LaPt3Zn2 [P6/mmm] / GGA-PBEsol / D(E) averaged from about 0.2 eV below to about 0.2 eV above EF 0.365 states/eV per atom / Hill shear modulus 78.23 GPa / Young's modulus (Voigt–Reuss–Hill average) 201.8 GPa / elastic stiffness constant C11 269.9 GPa / elastic stiffness constant C12 93.19 GPa / elastic stiffness constant C13 106.4 GPa
monoclinic Cl₅F₃Pt₂ [Cm] / MACE-MPA-0 (machine-learned potential) / volume per atom 19.7 Å^3/atom
rhombohedral ordered InAs₀.₈Sb₀.₂ [R3m], pressurized to 1.5 GPa / r2SCAN0 / volume per atom 28.4 Å^3/atom
monoclinic SSe₃Te₄W₄ [Cm] / SCAN (remark: doubtful: it includes the strain energy of another functional's geometry) / E_mix (ref. WSeTe and WSTe, both Pm) 1.888 meV/atom
RhPtRuAl3 [P4mm] / GGA-PBEsol / volume per atom 13.5 Å^3/atom
triclinic Al₃Ba₂GaO₈ [P1] / HSE06 hybrid DFT / Hill shear modulus 41.24 GPa / Young's modulus (Voigt–Reuss–Hill average) 106.6 GPa / ω_max(Γ) of the simulation cell 913.6 cm^-1 / isotropic Poisson ratio (VRH) 0.292 / polycrystalline longitudinal sound velocity 5.702 km/s / transverse elastic wave velocity in the polycrystal 3.091 km/s
tetragonal NiTa₂ [I4/mmm] / GGA-PBEsol (remark: without LO-TO splitting) / highest optical phonon frequency at Γ 214 cm^-1
orthorhombic ordered Ba₀.₇₅Sr₀.₂₅O₂ [Imm2] / HSE06 hybrid DFT (remark: doubtful: the cell and its end members may not have kept one structure) / E_mix (ref. SrO₂ and BaO₂, both Cmcm) 12.66 meV/atom
paramontroseite O₂V, [001]–[100] shear strain: +3.6% / PET-OMat-S (machine-learned potential) (remark: doubtful: it relaxed to a cell whose proportions differ from the given one's by over 8%) / lowest ω_opt(Γ) (< 0 if imaginary) 70.53 cm^-1
orthorhombic As₃Sc₄Se [Cmmm] / MACE-MPA-0 (machine-learned potential) / lowest ω_opt(Γ) (< 0 if imaginary) 92.10 cm^-1
rhombohedral ScTe₂Tl [R3m] / GGA-PBEsol / volume per atom 30.2 Å^3/atom
W3MoS4O4 [Pm], -2% uniaxial strain along [100] / DFT-LDA / theoretical band gap 0.81 eV
PdPt5Ag2 [P2/m] / GGA-PBEsol / polycrystalline longitudinal sound velocity 4.229 km/s / transverse elastic wave velocity in the polycrystal 1.918 km/s / elastic-constant Debye temperature TD 259.6 K
monoclinic GaIn₃S₂SeTe [Pm] / r2SCAN meta-GGA / hole conductivity effective mass (directional harmonic mean) 0.897 mₑ / ω_max(Γ) of the simulation cell 332.0 cm^-1 / E_mix (ref. In₃GaTeS₃ and In₃GaTeSe₃, both Pm) -4.491 meV/atom
Hf2GaO [R3m] / r2SCAN meta-GGA / density 12.00 g/cm3 / average distance from each atom to its closest neighbor 2.445 Å / a-axis length 3.092 Å / lattice parameter c 22.18 Å / average distance from the Hf site to its 3 nearest neighbors 2.312 Å
orthorhombic Al₃O₁₀ScSi₂ [Pnn2] / SevenNet-l3i5 (machine-learned potential) / volume per atom 11.7 Å^3/atom
rhombohedral AgCaCl₆NaPb [R3] / r2SCAN meta-GGA (remark: doubtful) / hole conductivity effective mass (directional harmonic mean) 6.613 mₑ
tetragonal HfO₂, -1% [110] uniaxial strain / GGA-PBEsol (remark: without LO-TO splitting) / highest optical phonon frequency at Γ 671 cm^-1; vs expt.: unstrained HfO2 (P21/c): highest zone-centre phonon = 773 cm⁻¹ (Raman scattering)
BeZn3S4 [I-42m] / SG4 / lowest ω_opt(Γ) (< 0 if imaginary) 94.83 cm^-1 / one-third of the trace of the high-frequency dielectric tensor 5.901 / directionally averaged long-wavelength refractive index 2.429 / birefringence Δn (ne − no) -0.009
rhombohedral AlNZr₂ [R3m] / HSE06 hybrid DFT / D(E) averaged from about 0.2 eV below to about 0.2 eV above EF 0.322 states/eV per atom / average Fermi velocity 5.468 10⁵ m/s
orthorhombic AsLa₂Ni₂P [Amm2] / r2SCAN meta-GGA / a-axis length 8.260 Å / b 4.085 Å / lattice parameter c 7.064 Å / density 6.983 g/cm3 / average distance from each atom to its closest neighbor 2.603 Å / avg. distance from P to its 3 NNs 2.356 Å
trigonal Mg₅O₆Zn [P3̄m1], biaxial ε∥ = +2.25%, (0001) plane / WC / theoretical band gap 3.34 eV
Hf2Au3 [P4/nmm] / GGA-PBEsol / volume per atom 18.3 Å^3/atom
Pt2CoAl3 [P4/mmm], +0.75% uniaxial strain along [110] / r2SCAN meta-GGA / mean ε_trans -0.255 %
tetragonal Hg₄S₂SeTe [I4̄] / DFT-LDA / elastic stiffness constant C44 22.95 GPa / isotropic Poisson ratio (VRH) 0.381 / polycrystalline longitudinal sound velocity 3.113 km/s / transverse elastic wave velocity in the polycrystal 1.367 km/s / elastic-constant Debye temperature TD 151.9 K
triclinic AlCdGaSSe₃ [P1] / GGA-PBEsol / theoretical Eg^dir 1.926 eV
RuPt2AuAl2 [P-4m2] / r2SCAN meta-GGA / density 11.73 g/cm3 / average distance from each atom to its closest neighbor 2.551 Å / a-axis length 4.051 Å / lattice parameter c 6.403 Å / average distance from the Au site to its 4 nearest neighbors 2.685 Å
Mg2Hg4Se5S [Cm] / r2SCAN meta-GGA / hole conductivity effective mass (directional harmonic mean) 0.180 mₑ / ω_max(Γ) of the simulation cell 330.8 cm^-1 / E_mix (ref. MgHg₂S₃ and MgHg₂Se₃, both Imm2) -3.055 meV/atom
orthorhombic La₂Mg [Cmcm], biaxial ε∥ = -1%, (001) plane / r2SCAN meta-GGA (remark: without LO-TO splitting) / highest optical phonon frequency at Γ 200 cm^-1
orthorhombic Bi₂S₂Se [Immm] / r2SCAN meta-GGA / density 6.179 g/cm3 / average distance from each atom to its closest neighbor 2.828 Å / a-axis length 4.106 Å / b 5.560 Å / lattice parameter c 13.21 Å / average distance from the Bi site to its 6 nearest neighbors 2.854 Å
tetragonal As₄Pd₄Zr₃ [I4̄2m] / evGW@r2SCAN / theoretical band gap 0.95 eV
orthorhombic Pt₆TaV [Cmmm], biaxial ε∥ = +2.4%, (001) plane / GGA-PBEsol / D(E) averaged from about 0.2 eV below to about 0.2 eV above EF 0.629 states/eV per atom / spin polarization ratio near the Fermi energy 19.82 % / maximum local spin moment 0.768 μB / strain energy per atom 27.52 meV/atom / average in-plane stress (σxx + σyy)/2 (tensile > 0) 11.78 GPa